SnPt2S4Se2 in P3m1, +3% uniaxial strain along [1-100], other dimensions held by HSE06+D3(BJ) -> theoretical band gap 0.67 eV
BiBaAs in P21/m, No. 11, lattice parameters set to BaSbAs values by HSE -> theoretical band gap 0.00 eV
Al2In2PAs3 in P-4m2, No. 115 by HSE12 -> theoretical band gap 1.96 eV
Ru2Mo3Cr in R-3m, No. 166, -1.2% (11-20) biaxial strain by HSE -> theoretical band gap 0.00 eV
LaGdON in P2/m, No. 10 by HSE -> theoretical band gap 0.00 eV
GaAl3N4 in R-3m, -2% biaxial strain in the (0001) plane by MN15 -> theoretical band gap 6.95 eV; vs experimental value: Al0.75Ga0.25N (alloy, wurtzite, P63mc): band gap = 5.25 eV (film, 300 K, deep-UV photoluminescence)
Ta6CN5 in R32 by WC -> theoretical band gap 0.00 eV
Mg2InHf3Ir6 in Immm by HSEsol -> theoretical band gap 0.00 eV
Ca2RhLiN in P4/mmm, on the lattice of Ca2RhAgN by GGA-PBEsol -> theoretical band gap 0.00 eV
CaInCl3 in Cmcm by evGW@r2SCAN -> theoretical band gap 5.95 eV
Ga2MgSeS2Te in P1, No. 1 by HSE -> theoretical band gap 2.87 eV
Zn2HgTe3 in C2221, No. 20 by HSE -> theoretical band gap 1.35 eV
β-cristobalite SiO2 in I-42d, No. 122, -0.8% (001) biaxial strain by HSE -> theoretical band gap 7.64 eV; vs experimental value: unstrained SiO2 (quartz, P3121): band gap = 9.0 eV (approximate)
Ca2KRbP2 in P4mm, No. 99 by TPSSh -> theoretical band gap 2.21 eV
Pb2K2O3 in I213, No. 199 by DSH+SOC -> theoretical band gap 2.36 eV
tetragonal InAgSe2 by HISS+SOC -> theoretical band gap 1.35 eV; vs experimental value: band gap = 1.18 eV
Sn3NiHf2 in R-3m, No. 166, lattice parameters set to Hf2NiAl3 values by LDA (VWN) -> theoretical band gap 0.00 eV
SnZn2Ge2O8 in C2/m, No. 12 by r2SCAN+D3(BJ)-ATM -> theoretical band gap 2.50 eV
ZnMoZrHf in P4mm, No. 99 by HSE -> theoretical band gap 0.00 eV
ordered GaP0.4As0.6 in I-4m2, No. 119 by optB86b-vdW -> theoretical band gap 0.73 eV; vs experimental value: GaP0.4As0.6 (alloy, F-43m): band gap = 1.91 eV (300 K)
AlSc6N7 in Immm, No. 71, +0.8% (001) biaxial strain by HSE12s -> theoretical band gap 1.32 eV
Ga2Al3P3Sb2 in R3m, on the lattice of Ga2Al3P3As2 by HSE03+SOC (remark: doubtful: the gap is so narrow that the bands may be crossed or inverted) -> theoretical band gap 0.04 eV
Ag2LiAsTeSe3 in P1 by HISS+SOC -> theoretical band gap 1.56 eV
Ga3In3N4As2 in P3m1, No. 156 by HSE -> theoretical band gap 0.00 eV
CdCaBaS3 in Cmcm, No. 63 by HSE -> theoretical band gap 3.28 eV
MgS in R3m, on the lattice of MgSe by HSE -> theoretical band gap 3.80 eV
ZnBeS2 in Pmn21, No. 31 by DD-RSH-CAM -> theoretical band gap 4.52 eV
TiMg2O4 in P-3m1, No. 164, sheared by +3% between the [1-100] and [0001] axes by HSE -> theoretical band gap 6.05 eV
CdPb3Te3S in Pmmm, No. 47 by HSE (remark: doubtful: so small a gap may close between the k-points) -> theoretical band gap 0.08 eV
IrRh3 in Pm-3m, No. 221, -1.5% uniaxial deformation along [001] by GGA-PBEsol -> theoretical band gap 0.00 eV
BiAg3Te4 in I-42m, No. 121 by HSE -> theoretical band gap 0.00 eV
VKCl6 in R-3, No. 148, lattice parameters set to RbVCl6 values by HSE -> theoretical band gap 2.00 eV